* tetragonal CuCaO2 (P4/mmm, #123), under biaxial strain of -4.5% in the (100) plane: PBE V/N 11.5 Å³/atom
* hexagonal CuGe (P6/mmm, #191): AM05 V/N 15.4 Å³/atom
* trigonal ordered Ge0.75Si0.25 (P3m1, #156), +1.2% [11-20] uniaxial strain: PBEsol V/N 22.3 Å³/atom
* silicon: PBEsol V/N 20.0 Å³/atom [measured: volume 20.02 Å³/atom (298 K, diffraction)]
* trigonal Sn2ZnNi (P-3m1, #164), under an applied pressure of 5 GPa: LDA V/N 17.3 Å³/atom
* hexagonal InCaGe (P-62m, #189): r²SCAN V/N 24.5 Å³/atom
* zinc aluminate spinel (Fd-3m, #227), under biaxial strain of -2.4% in the (001) plane: PBE V/N 9.5 Å³/atom [measured: unstrained ZnAl2O4 (Fd-3m): volume 9.44 Å³/atom (diffraction)]
* Co3Ag3In2Bi2 (Pmm2): PET-OMat-S (machine-learned potential) V/N 20.4 Å³/atom